DFT results

Within the RPA on formation and cohesion (on PBEsol's orbitals), Tc2Al5 (space group C2/m) is found to have an ACFDT-RPA formation energy of -0.47 eV/atom and a cohesive energy in the random-phase approximation of 4.71 eV/atom.
Within r²SCAN, tetragonal Au<sub>2</sub>HgO<sub>4</sub> (space group I4<sub>1</sub>/a) is found to have a calculated min. direct gap of 1.04 eV.
V2O2N (space group C2/m) was studied in HSE06, where its E<sub>g</sub> (HSE06) equals 1.43 eV.
Within PBE, trigonal HgSe (space group P3<sub>2</sub>21) is found to have a net spin moment of 0.00 μ_B/atom.
cubic UBaO<sub>3</sub> was studied in r²SCAN, where its formation energy per atom equals -3.36 eV/atom. As measured, UBaO3 (Pm-3m) has a formation enthalpy of -1690 kJ/mol (cubic, 298.15 K, derived from samples BaUO3.20 and BaUO3.06, solution calorimetry).
Ba2FeAuO6 (space group Fm-3m) was studied in r²SCAN+U, where its ρ<sub>calc</sub> equals 7.86 g/cc and its energy above the lowest-energy combination of other phases equals 84 meV per atom.
Within r²SCAN+U fit to orders, rhombohedral Mn<sub>2</sub>CoTeO<sub>6</sub> (space group R3) (transition: Curie) is found to have a θ<sub>CW</sub> (fit to energies of magnetic configurations) of -151 K.
Within HSEsol, BaGa2GeSe6 (space group P1) is found to have a calculated E<sub>gap</sub> of 2.76 eV. When BaGa2GeSe6 (R3) is measured, the band gap is 2.38 eV.
Within r²SCAN, monoclinic PdK<sub>2</sub>Br<sub>2</sub>Cl<sub>2</sub> (space group C2) is found to have a net spin moment of 0.00 μ_B/atom.
Within r²SCAN, BeSiF6 (space group Imm2) is found to have a formation energy per atom of -3.33 eV/atom.
Within HSEsol, tetragonal AuCuRb<sub>2</sub>Cl<sub>6</sub> (space group I4/mmm) is found to have a calculated E<sub>gap</sub> of 1.21 eV.
Within PBE, orthorhombic Rh<sub>2</sub>Sb (space group Pnma) is found to have a bulk modulus B<sub>0</sub> of 170 GPa.
rhombohedral KBO<sub>2</sub> (space group R3) was studied in PBE, where its formation energy per atom equals -2.24 eV/atom. In experiments on KBO2 (R-3c), the formation enthalpy is -981.6 kJ/mol, or -2.543 eV/atom (298.15 K).
Within r²SCAN+rVV10, Ni2In-type MnCoSi (space group P63/mmc) is found to have a formation energy per atom of -0.39 eV/atom.
monoclinic Mn<sub>2</sub>O<sub>5</sub>P (space group C2/c) was studied in r²SCAN+U (remark: the magnetic order is undecided), where its maximum local magnetic moment equals 4.16 μB, its saturation magnetisation μ_0M_s equals 0.00 T and its energy by which FM order is favored over the best competing order equals -18.7 meV per magnetic atom.
Within HSE06, monoclinic Hf<sub>4</sub>Lu<sub>2</sub>Ba<sub>4</sub>O<sub>15</sub> (space group P2<sub>1</sub>) is found to have a calculated E<sub>gap</sub> of 5.06 eV.
orthorhombic NbAgCs<sub>2</sub>Se<sub>4</sub> (space group Fddd) was studied in HSE06, where its calculated min. direct gap equals 2.80 eV.
Within r²SCAN+U, Li3Mn2O5 (space group C2/m) is found to have a net spin moment of 0.00 μ_B/atom.
FeB-type ZrGe was studied in r²SCAN, where its bulk modulus B<sub>0</sub> equals 132 GPa.
orthorhombic YPS (space group Pnma) was studied in r²SCAN+rVV10, where its bulk modulus B<sub>0</sub> equals 89 GPa.
Within r²SCAN+U, monoclinic NiLa<sub>4</sub>NaO<sub>8</sub> (space group C2/m) is found to have a calculated E<sub>gap</sub> of 2.25 eV.
trigonal Bi<sub>2</sub>O<sub>2</sub>Se (space group P-3) was studied in HSE06, where its calculated E<sub>gap</sub> equals 2.19 eV.
CsTaB2O6 (space group Pmn21) was studied in HSE06, where its calculated min. direct gap equals 5.37 eV and its ρ<sub>calc</sub> equals 4.89 g/cc.
orthorhombic Fe<sub>4</sub>Sr<sub>3</sub>Li<sub>2</sub>O<sub>11</sub> (space group Cmmm) was studied in r²SCAN+U, where its cell volume per atom equals 11.1 Å3/atom.
Within r²SCAN, monoclinic NbNa<sub>3</sub>O<sub>4</sub> (space group P2<sub>1</sub>) is found to have a formation energy per atom of -2.36 eV/atom.
hexagonal SnCaSr (space group P-62m) was studied in r²SCAN, where its cell volume per atom equals 35.1 Å3/atom. When SnCaSr (Pnma) is measured, the volume is 35.12 Å³/atom (diffraction).
Within r²SCAN, monoclinic Ir<sub>2</sub>GeSi (space group P2<sub>1</sub>/m) is found to have a cell volume per atom of 14.9 Å3/atom.
orthorhombic CsB<sub>2</sub>F<sub>7</sub> (space group Fdd2) was studied in PBE, where its calculated min. direct gap equals 7.32 eV.
Within r²SCAN, tetragonal InAu<sub>2</sub>Lu<sub>2</sub> (space group P4/mbm) is found to have a bulk modulus B<sub>0</sub> of 98 GPa.
tetragonal ZnNiTi<sub>2</sub>C<sub>2</sub> (space group P4mm) was studied in r²SCAN, where its ρ<sub>calc</sub> equals 6.06 g/cc, its energy above the lowest-energy combination of other phases equals 148 meV per atom, its cohesive energy E<sub>c</sub> equals 5.71 eV/atom and its electronic density of states at the Fermi level N(E<sub>F</sub>) equals 0.38 per eV per atom.
rhombohedral La<sub>2</sub>LiAsO<sub>6</sub> (space group R-3) was studied in r²SCAN, where its ρ<sub>calc</sub> equals 6.63 g/cc and its cohesive energy E<sub>c</sub> equals 5.78 eV/atom.
Within r²SCAN, Mn7Co3Ga2C2 (space group I4/mmm) is found to have a net spin moment of 1.46 μ_B/atom.